DFT results

Compound  Symmetry  Case  lab value  Functional  Remark  Result
trigonal WVS3Se  P3m1  +3% [11-20] uniaxial strain  -  LDA  -  N(E) within ~0.2 eV of E_F 0.449 states/eV per atom; spin polarization near the Fermi level -14.53 %; maximum spin magnetic moment on a single atom 0.461 Bohr magnetons
trigonal GaB2As2Sb  P3m1  -  -  r2SCAN  -  atomic volume 18.2 Å^3/atom
orthorhombic V3Cr6Co3C2  Imm2  -  -  PBE  -  a 7.517 Å; unit cell dimension b 7.588 Å; c-axis length 10.72 Å
trigonal BAlP2  P3m1  -  -  PBE  -  θ_D from the mean sound velocity 687.3 K
tetragonal ZnCdTe2  P-4m2  +3.6% (001) biaxial strain  -  PET-OMat-S (machine-learned potential)  -  energy relative to the unstrained structure 11.05 meV atom⁻¹; average in-plane normal stress (+ tensile, − compressive) 1.478 GPa
hexagonal MoReS4  P-6m2  -  -  LDA  -  N(E) within ~0.2 eV of E_F 0.517 states/eV per atom
trigonal Ga6PAs5  P3m1  -  -  PBEsol  -  frequency of the lowest Γ-point optical mode (negative values denote imaginary frequencies) 40.97 1/cm
monoclinic MgZn5O6  Cm  -1.2% [100] uniaxial strain  -  MACE-MPA-0+D3(BJ) (machine-learned potential)  -  atomic volume 12.1 Å^3/atom
ZrI4  P2/c  -  -  r2SCAN+D3(BJ)  -  calculated minimum vertical band gap 2.189 eV
rhombohedral ScSbI6  R3  -  -  PET-MAD-S 1.6+D3(BJ) (machine-learned potential)  -  C44 5.28 GPa; ν_H 0.235
A15 V3Al  -  -  -  PBEsol  without LO-TO splitting  highest optical phonon frequency at Γ 363 1/cm
InGa3Se2S2  P3m1  +1.5% uniaxial strain along [1-100]  -  PBE+D3(BJ)  -  energy relative to the unstrained structure 1.363 meV atom⁻¹; σ_uniaxial (tensile > 0) 1.202 GPa
monoclinic Ag2AuSn  Pm  -  -  PBEsol  -  density ρ 12.07 g cm⁻³; average nearest-neighbour interatomic distance 2.913 Å; a 5.187 Å; unit cell dimension b 4.791 Å; c-axis length 5.883 Å; conventional unit cell angle β 90.62 °
tetragonal TiTa3Co8  P-4m2  constrained to the TiMo3Co8 lattice  -  PBE  -  N(E) within ~0.4 eV of E_F 1.343 states/eV per atom; spin polarization near the Fermi level -9.17 %; maximum spin magnetic moment on a single atom 0.291 Bohr magnetons
orthorhombic Ag2InGaTe4  Fmm2  +2.4% [010] uniaxial strain  -  LDA  -  energy relative to the unstrained structure 2.290 meV atom⁻¹; σ_uniaxial (tensile > 0) 1.049 GPa
YIn2GaO6  R3  +2% uniaxial strain along [1-100]  -  HSE06  -  calculated bandgap 3.41 eV
cubic Cs2CuAsI6  Fm-3m  -  -  HSE06  -  calculated minimum vertical band gap 1.440 eV
Sc2PbSnO6  R3  -  -  MACE-MPA-0 (machine-learned potential)  -  frequency of the lowest Γ-point optical mode (negative values denote imaginary frequencies) 80.95 1/cm
orthorhombic CrO3  Ama2  -  volume = 14.71 Å³/atom (diffraction)  PBE+rVV10L  -  atomic volume 15.1 Å^3/atom
NbZn2  Fd-3m  -  -  optB88-vdW  doubtful: it includes the strain energy of another functional's geometry  ΔE_f -0.12 eV/atom
Pb2P2S7  C2  -  -  PBEsol  -  calculated bandgap 1.60 eV
trigonal Ge5Si3  P3m1  +0.5% (0001) biaxial strain  -  PBE  -  frequency of the lowest Γ-point optical mode (negative values denote imaginary frequencies) 56.35 1/cm
InGaPAs  Cm  -1.5% biaxial strain in the (001) plane  -  PET-OMat-S (machine-learned potential)  -  atomic volume 24.6 Å^3/atom
cubic CsPbF3  -  -  -  PBE  doubtful  frequency of the lowest Γ-point optical mode (negative values denote imaginary frequencies) 50.82 1/cm
orthorhombic TiVO4  Pnc2  -  -  PBEsol  -  N(E) within ~0.4 eV of E_F 0.423 states/eV per atom; spin polarization near the Fermi level 90.80 %; maximum spin magnetic moment on a single atom 0.937 Bohr magnetons
Na2NiGe2O6  Fdd2  -  -  PBE+U  -  a 7.659 Å; unit cell dimension b 21.69 Å; c-axis length 7.433 Å
trigonal CSi3  P3m1  -1.2% (0001) biaxial strain  -  GFN1-xTB (tight binding)  -  N(E) within ~0.2 eV of E_F 0.088 states/eV per atom; energy relative to the unstrained structure 3.602 meV atom⁻¹; average in-plane normal stress (+ tensile, − compressive) -2.596 GPa
tetragonal CsSnI2Br  P4/mmm  +2.4% (001) biaxial strain  -  LDA  -  average in-plane normal stress (+ tensile, − compressive) 1.191 GPa
rhombohedral Li2TaNbO6  R3  external pressure of 6 GPa  -  LDA  doubtful  reciprocal of the direction-averaged inverse hole effective mass 3.485 mₑ
monoclinic Mo5CrN6  C2/m  -  -  PBEsol  -  N(E) within ~0.4 eV of E_F 0.552 states/eV per atom
orthorhombic SrCoOS  Pmmm  external pressure of 6 GPa  -  PBE  -  a 3.906 Å; unit cell dimension b 3.963 Å; c-axis length 4.389 Å; density ρ 4.757 g cm⁻³; average nearest-neighbour interatomic distance 2.221 Å; shortest bond length from S to its first coordination sphere 2.195 Å
monoclinic HfMoO5  C2/m  -0.8% [100] uniaxial strain  -  PBE  -  calculated minimum vertical band gap 1.786 eV